DFT results

LuFeSi (Pnma) by PET-OMat-S (machine-learned potential) => bulk modulus 122 GPa
rhombohedral LaCuAl4Ge2 (No. 166) by r2SCAN => bulk modulus 86 GPa
cubic ZrMnRhGe (No. 216) by HSE06 => bulk modulus 199 GPa
tetragonal Fe5Co3 (No. 139) by MACE-MPA-0 (machine-learned potential) => bulk modulus 215 GPa
monoclinic molybdenum diphosphide (MoP2) (No. 12) by MACE-MPA-0 (machine-learned potential) => bulk modulus 167 GPa; vs observed: MoP2 (Cmc21): bulk modulus 238 GPa (equation-of-state fit to compression data)
tetragonal Na2AlBO4 (No. 82) by PBEsol => bulk modulus 106 GPa
L12 TiPd3 (Pm-3m) by MACE-MPA-0 (machine-learned potential) => bulk modulus 194 GPa
orthorhombic Rh5Cu3 (No. 65), in the unit cell of Pt5Cu3 by PBEsol => bulk modulus 165 GPa